Calculated properties

At the r2SCAN+D4 level, LuAlH6 [R-3m, no. 166] (8 GPa) shows a mean atomic volume of 7.3 Å³ per atom.
According to MACE-MPA-0 (machine-learned potential), Ca2ZnS3 [P-3m1, no. 164] has a mean atomic volume of 21.0 Å³ per atom.
According to PET-OMat-S (machine-learned potential), ordered K0.5Na0.5TaO3 [Amm2, no. 38] (5 GPa) has a mean atomic volume of 12.5 Å³ per atom.
At the PET-OMAD-S (machine-learned potential) level, BaBiPS4 [C2/m, no. 12] shows a mean atomic volume of 24.9 Å³ per atom.
According to DFT-r2SCAN, Sr2RuPt3Si4 [P-4m2, no. 115] has a mean atomic volume of 18.0 Å³ per atom.
At the DFT-r2SCAN level, CaLa2Ag6 [P6/mmm, no. 191] (-2.4% [11-20] uniaxial strain) shows a mean atomic volume of 24.4 Å³ per atom.
According to PET-OMAD-S (machine-learned potential), Mn5CoNi [R3m, no. 160] (biaxially strained by +2% in the (0001) plane) has a mean atomic volume of 10.5 Å³ per atom.
At the DFT (LDA) level, Sr2HgPBi [P21/m] shows a mean atomic volume of 30.0 Å³ per atom.
According to DFT-PBEsol, CuAgSbO3 [Pc, no. 7] (5 GPa) has a mean atomic volume of 12.4 Å³ per atom.
At the DFT-r2SCAN level, InBi [P4/nmm] shows a mean atomic volume of 31.5 Å³ per atom. As measured, it has a volume of 29.88 Å³/atom (diffraction).
At the DFT-PBEsol level, YGe2 [I41/amd, no. 141] (biaxially strained by +1% in the (001) plane) shows a mean atomic volume of 21.4 Å³ per atom.
At the DFT-r2SCAN level, SbGaO2Se [P4mm, no. 99] (biaxially strained by -0.75% in the (001) plane) shows a mean atomic volume of 16.4 Å³ per atom.